First-principles data

| formula | symmetry | case | experiment | theory | remark | result |
|---|---|---|---|---|---|---|
| Ba2SrPbPt2O6 | No. 8 | -1.6% biaxial strain parallel to (010) | - | SevenNet-l3i5 (machine-learned potential) | - | cell volume per atom 16.8 Å³ per atom |
| SiC | No. 44 | +2.25% biaxial strain parallel to (010) | - | GFN1-xTB (tight binding) | - | strain energy 14.69 meV/atom; average in-plane normal stress (+ tensile, − compressive) 8.728 GPa |
| Hf3SnO8 | No. 215 | - | - | PBEsol | - | shear modulus (VRH average) 58.22 GPa; Hill-averaged Young's modulus 161.6 GPa; elastic constant C11 390.5 GPa; elastic constant C12 163.1 GPa; elastic constant C44 35.91 GPa |
| ZnIn2Se4 | No. 82 | - | band gap 1.82 eV | r²SCANh | - | theoretical energy band gap 2.02 eV |
| SrIn5 | F-43m | - | - | LDA | - | wavenumber of the lowest-lying optical phonon at the Brillouin zone centre (negative if imaginary) 28.91 cm-1 |
| PbGe2Si5 | No. 25 | - | - | HSE06 | - | theoretical direct band gap 0.691 eV; harmonic mean of the directional hole effective masses 0.150 m_0; shear modulus (VRH average) 54.65 GPa; Hill-averaged Young's modulus 132.9 GPa; Poisson's ratio (Voigt–Reuss–Hill average) 0.216; aggregate compressional wave velocity V_P 5.796 km/s |
| InAl3Sb2P2 | No. 156 | uniaxial strain ε = +1.5% along [1-100] | - | LDA | - | strain energy 1.586 meV/atom; uniaxial stress (tension positive) 1.315 GPa |
| InGa5P5Sb | No. 156 | constrained to the InGa5As5Sb lattice | - | PBEsol | - | wavenumber of the lowest-lying optical phonon at the Brillouin zone centre (negative if imaginary) 37.28 cm-1 |
| Na3Ag3Sb2 | No. 166 | - | - | r2SCAN | - | cell volume per atom 25.9 Å³ per atom |
| CrIr3 | Pm-3m | - | - | r2SCAN | - | heat of formation -0.25 eV atom⁻¹ |
| LuNbO4 | P21/c | - | - | MVS | doubtful | electron effective mass m* 0.72 m_0 |
| tetragonal GeO2 | - | [001]–[100] shear strain: +1.8% | - | SOGGA | - | strain energy 1.365 meV/atom; shear stress τ 2.584 GPa |
| InGa3AsSb3 | No. 156 | constrained to the InGa3PSb3 lattice | - | PET-MAD-S 1.6 (machine-learned potential) | - | wavenumber of the lowest-lying optical phonon at the Brillouin zone centre (negative if imaginary) 30.20 cm-1 |
| Ca2MnO3 | Immm | - | - | SevenNet-0 (machine-learned potential) | - | cell volume per atom 13.2 Å³ per atom |
| Cs2KCo3Se6 | No. 12 | - | - | mBJ | - | theoretical energy band gap 1.38 eV |
| NbWCN | No. 38 | - | - | HSE06 | - | density of states within about 0.2 eV of the Fermi energy 0.073 states/eV per atom |
| PdAgO2 | No. 10 | - | - | r2SCAN | - | lattice parameter along the a axis 6.204 Å; b-axis length 3.021 Å; cell length c 6.338 Å; ρ 7.747 g/cm^3; average distance from each atom to its closest neighbor 2.047 Å; conventional-cell β 117.3 ° |
| CaInGe | No. 12 | constrained to the SrInGe lattice | - | HSE03 | - | density of states within about 0.2 eV of the Fermi energy 0.254 states/eV per atom |
| BaPdLi2 | No. 166 | - | - | HSE06 | - | theoretical energy band gap 0.00 eV |
| Cd4S3Se | No. 25 | - | - | HSE06 | - | cell volume per atom 26.3 Å³ per atom |
| SrGa3Al4 | No. 123 | - | - | LDA | - | heat of formation -0.21 eV atom⁻¹ |
| BN | No. 42 | P = 2 GPa | BN (phase not stated) at ambient pressure: band gap 5.9 eV (298 K) | GLLB-SC | - | theoretical energy band gap 5.66 eV |
| CsHgBiBr3Cl3 | No. 1 | - | - | r2SCAN | doubtful: two programs disagree under PBEsol | average distance from each atom to its closest neighbor 2.731 Å |
| Cd2ZnS3 | Imm2 | - | - | PET-OMAD-S (machine-learned potential) | - | heat of formation -0.69 eV atom⁻¹ |